DFT results

formula	symmetry	case	method	remark	result	measured
Si2H6O2S	Cmcm	-	LAK	-	harmonic mean of the directional hole effective masses 1.888 m0	-
O3-LiCrO2	-	-1.6% uniaxial strain along [0001]	GGA-PBEsol	not the ground state; doubtful	harmonic mean of the directional hole effective masses 3.500 m0	-
scheelite-type CaMoO4	-	+4.5% shear strain between [110] and [001]	r²SCAN	doubtful	harmonic mean of the directional hole effective masses 2.171 m0	-
C22F14	P2_1/c	-3% biaxial strain in the (010) plane	DFT-LDA	doubtful	harmonic mean of the directional hole effective masses 4.337 m0	-
AsSe	P2_1/c	-2% uniaxial strain along [010]	rev-vdW-DF2	-	harmonic mean of the directional hole effective masses 0.721 m0; total energy per atom referenced to zero strain 0.761 meV atom⁻¹; σ (uniaxial, tension positive) -0.442 GPa	-
Pb2Li2STeF2	P4mm	-	DFT-LDA	-	harmonic mean of the directional hole effective masses 0.441 m0	-
Ag3SO4F	P-43m	-1.2% biaxial strain in the (001) plane	HLE17	-	harmonic mean of the directional hole effective masses 1.530 m0	-
Sr2Nb2O7 (strontium niobium oxide)	Cmc2_1	-0.8% uniaxial strain along [001]	r²SCAN	-	harmonic mean of the directional hole effective masses 1.952 m0; total energy per atom referenced to zero strain 0.490 meV atom⁻¹; σ (uniaxial, tension positive) -1.212 GPa	-
Cd4SnTe5 (cadmium tin telluride)	Imm2	-	r²SCAN	-	harmonic mean of the directional hole effective masses 2.620 m0	-
BN	P-6m2	-	r2SCAN+rVV10	doubtful	harmonic mean of the directional hole effective masses 0.943 m0	-
Zn4AtI7	Cm	-	r2SCAN+rVV10	doubtful	harmonic mean of the directional hole effective masses 0.708 m0	-
RbAgHgS2 (rubidium silver mercury sulfide)	I-4m2	-	mBEEF	doubtful	harmonic mean of the directional hole effective masses 1.946 m0	-
ordered Cd0.4Mg0.6Te0.1S0.3Se0.6	Pm	-	r²SCAN	-	harmonic mean of the directional hole effective masses 0.628 m0	-
ordered Mg0.4Cd0.4Zn0.2Se	R3m	-	r²SCAN	doubtful	harmonic mean of the directional hole effective masses 0.609 m0	-
YOI	R-3m	-2.4% biaxial strain in the (0001) plane	rev-vdW-DF2	-	harmonic mean of the directional hole effective masses 0.602 m0; total energy per atom referenced to zero strain 13.24 meV atom⁻¹; average in-plane stress (tensile positive) -3.908 GPa	-
marcasite FeS2	-	+1.2% uniaxial strain along [010]	GGA-PBEsol	doubtful	harmonic mean of the directional hole effective masses 0.839 m0	-
Rb2SrSn2S4	C2/m	+1% biaxial strain in the (001) plane	WC	doubtful	harmonic mean of the directional hole effective masses 0.586 m0	-
AlSn2TaO6	Fm-3m	on the lattice of ScSn2TaO6	r²SCAN	-	harmonic mean of the directional hole effective masses 0.450 m0; median ħω of optical transitions 5.439 eV	-
SiTe	Cmc2_1	+0.75% uniaxial strain along [001]	rev-vdW-DF2	doubtful	harmonic mean of the directional hole effective masses 0.347 m0	-
BaSrTi2O6	P4mm	-	GGA-PBEsol	doubtful	harmonic mean of the directional hole effective masses 1.176 m0	-
C18H12N2S2	C2	-	GLLB-SC	doubtful	harmonic mean of the directional hole effective masses 2.737 m0	-
InGa2Al3As6 (indium gallium aluminum arsenide)	P3m1	-1.6% uniaxial strain along [11-20]	AK13	-	harmonic mean of the directional hole effective masses 0.376 m0	-
C12H24N2S2	P-1	at 4.5 GPa	r2SCAN+D3(BJ)	-	harmonic mean of the directional hole effective masses 5.053 m0	-
Na3SeO4F	I4/mcm	-	WC	doubtful	harmonic mean of the directional hole effective masses 2.361 m0	-
Mg6SSeTe4	P3m1	+1.12% shear strain between [0001] and [11-20]	PBEsol+D3	-	harmonic mean of the directional hole effective masses 0.548 m0	-
SrTiN2O8	C2/c	-1.2% biaxial strain in the (100) plane	GGA-PBEsol	-	harmonic mean of the directional hole effective masses 1.477 m0; total energy per atom referenced to zero strain 2.146 meV atom⁻¹; average in-plane stress (tensile positive) -2.125 GPa	-
2H delafossite CuAlO2	-	+1.6% uniaxial strain along [11-20]	r2SCAN+D3(BJ)	doubtful	harmonic mean of the directional hole effective masses 8.321 m0	unstrained CuAlO2 (delafossite 3R, R-3m): hole mass 0.6 m_e (single crystal, in the basal plane, 300 K, ARPES)
ordered Ga0.625Al0.375Te0.375Se0.625	P3m1	at 0.5 GPa	r2SCAN+D3(BJ)	-	harmonic mean of the directional hole effective masses 0.306 m0	-
Sc2In2N3F3	C2	-	r²SCAN	doubtful	harmonic mean of the directional hole effective masses 2.470 m0	-
Sr4PbSe5 (strontium lead selenide)	I4/mmm	-	GGA-PBEsol	-	harmonic mean of the directional hole effective masses 0.208 m0	-
MgAgAlSe3	Cm	-3% uniaxial strain along [010], other dimensions held	r²SCAN	-	harmonic mean of the directional hole effective masses 0.922 m0; total energy per atom referenced to zero strain 6.119 meV atom⁻¹; σ (uniaxial, tension positive) -2.628 GPa	-
Zn2SeS	Pmc21	-	r²SCAN	-	harmonic mean of the directional hole effective masses 0.424 m0; median ħω of optical transitions 6.377 eV	-